Calculated properties

crystal  symmetry  case  method  remark  result  experiment
Ga5Sb3As2  C2  -  vdW-DF-cx  doubtful: the gap is so narrow that the bands may be crossed or inverted  calculated electronic band gap 0.10 eV  -
O1-nickel(IV) oxide  -  -  rVV10  -  polycrystalline shear modulus in the Voigt-Reuss-Hill approximation 46.46 GPa; VRH-averaged elastic modulus E 116.6 GPa; single-crystal elastic constant C11 342.7 GPa; single-crystal elastic constant C12 84.71 GPa; single-crystal elastic constant C13 25.47 GPa  -
Nb₂O₅ (diniobium pentoxide)  C2/m, no. 12  +1.12% shear deformation between [100] and [010]  hybrid DFT (HSE06)  -  calculated min. direct gap 4.284 eV; direction-averaged hole mass mh (harmonic mean) 1.180 m0; E_strain 0.259 meV atom⁻¹; shear stress τ 0.429 GPa  unstrained Nb2O5 (orthorhombic T-phase, Pbam): band gap 3.42 eV (powder, UV-vis spectroscopy)
ScF₃ (scandium(III) fluoride)  Pm3̄m, no. 221  -3% [110] uniaxial strain  hybrid DFT (HSE06)  -  calculated min. direct gap 9.201 eV  -
In₂MnZr₂S₆  C2/m, no. 12  -  DFT (r2SCAN)  -  largest local magnetic moment (spin contribution) 4.299 μB  -
Eu₄Sb₂O  I4/mmm, no. 139  biaxially strained by +2.4% in the (001) plane  SevenNet-l3i5 (machine-learned potential)  -  E_strain 8.283 meV atom⁻¹; mean in-plane stress σ∥ (positive = tensile) 1.848 GPa  -
Au₃Sn  Pmmn, no. 59  -  r2SCAN+SOC  doubtful: it includes the strain energy of another functional's geometry  E_f 0.00 eV atom⁻¹  -
CdHgZn₂Te₄  Cm, no. 8  -  DFT (r2SCAN)  -  shortest Cd–neighbor distance in the first coordination shell 2.797 Å; first-shell Cd bond distance (max.) 2.825 Å  -
Mn₂Fe₃AlS₈  R3̄m, no. 166  -  PET-OMat-S (machine-learned potential)  -  polycrystalline shear modulus in the Voigt-Reuss-Hill approximation 31.58 GPa; VRH-averaged elastic modulus E 83.43 GPa; single-crystal elastic constant C11 117.0 GPa; single-crystal elastic constant C12 59.83 GPa; single-crystal elastic constant C13 52.48 GPa; single-crystal elastic constant C33 136.0 GPa  -
GaAl₇P₂As₆  Pm, no. 6  biaxially strained by +1% in the (100) plane  DFT (r2SCAN)  -  calculated min. direct gap 1.680 eV  -
CsRbCu₂F₆  I422, no. 97  at 6 GPa  DFT (r2SCAN)  -  average volume per atom 13.5 A^3/atom  -
MnB (manganese monoboride)  Cmcm, no. 63  (010) biaxial strain, ε∥ = +1.6%, ε⊥ = 0  PET-OMat-S (machine-learned potential)  -  E_strain 7.835 meV atom⁻¹; mean in-plane stress σ∥ (positive = tensile) 8.724 GPa  -
Cs₂AgBiBr₆ (caesium silver bismuth bromide)  Fm3̄m, no. 225  biaxially strained by +1% in the (111) plane  HSE06@PBE  -  calculated electronic band gap 2.04 eV  unstrained Cs2AgBiBr6 (double perovskite, Fm-3m): band gap 1.9 eV
CaPt2Au4  I4/mmm  +1.2% uniaxial strain along [110]  DFT (LDA)  -  density of states N(E) averaged over approximately EF ± 0.2 eV 0.411 states/eV per atom  -
Rh₂BiAsS₂  P2₁, no. 4  -  PBEsol+U  -  average electron effective mass 0.62 m0  -
La2FeIr4Sn3  P-4m2  on the lattice of La2FeIr4Ge3  PET-OMat-S (machine-learned potential)  -  bulk modulus K 219 GPa  -
C4H7BrINS2  Cc  -4.5% uniaxial strain along [100], other dimensions held  r2SCAN+D3(BJ)  -  direction-averaged hole mass mh (harmonic mean) 1.901 m0  -
TiWCo₉Cu  R3m, no. 160  -  DFT-PBEsol  -  lattice parameter a 5.021 Å; c 18.24 Å; ρ_calc 10.32 g/cm³; mean nearest-neighbour (NN) spacing 2.462 Å; shortest W–neighbor distance in the first coordination shell 2.454 Å; first-shell W bond distance (max.) 2.550 Å  -
K3InH2F4  C2/m  -  vdW-DF-C09  doubtful  direction-averaged hole mass mh (harmonic mean) 3.986 m0  -
Ba₂Bi₂O₅  P2₁/c, no. 14  uniaxially strained by +1.5% along [010], zero transverse strain  DFT-PBEsol  -  direction-averaged hole mass mh (harmonic mean) 1.377 m0; E_strain 1.267 meV atom⁻¹; uniaxial stress (tension positive) 1.772 GPa  -
ZnSc₂SnN₄  Pm, no. 6  -  DFT-PBEsol  -  average electron effective mass 0.18 m0  -
La2Pd4CuGa3  P-4m2  -  PET-OMat-S (machine-learned potential)  -  average volume per atom 19.7 A^3/atom  -
Y2CoMoO6  R-3  -  DFT-PBEsol  not the ground state  E_f -2.43 eV atom⁻¹  -
Mn₇CuO₈  P4/mmm, no. 123  -  HISS  not the ground state  magnetization M 2.25 μB/atom  -
MgTcF₆  R3̄, no. 148  at 10 GPa  DFT-PBEsol  doubtful: the average over energy may be far from the value at the Fermi level itself, and can even change the other way  density of states N(E) averaged over approximately EF ± 0.2 eV 1.867 states/eV per atom  -
LuS₂  P2₁/c, no. 14  -  DFT-PBEsol  -  average volume per atom 18.3 A^3/atom  -
ordered HgS₀.₄Te₀.₆  I4̄m2, no. 119  -  DFT (r2SCAN)  -  E_f -0.16 eV atom⁻¹  -
Zr₃TiC₂Sn₂  P3m1, no. 156  -  PET-MAD-S 1.6 (machine-learned potential)  -  average volume per atom 17.3 A^3/atom  -
C₆H₁₆ClN  P31c, no. 159  at 1.5 GPa  rVV10  -  wavenumber of the lowest-lying optical phonon at the Brillouin zone centre (negative if imaginary) 56.37 cm-1  -
WTi₂S₂Se₄  P3m1, no. 156  -  SOGGA  -  calculated electronic band gap 0.00 eV  -
Mn₆CN₂  P3̄1m, no. 162  at 10 GPa  optB88-vdW  -  magnetization M 1.07 μB/atom  -
NbCo4Pt  F-43m  +3% biaxial strain in the (001) plane, other dimensions held  hybrid DFT (HSE06)  -  magnetization M 1.18 μB/atom  -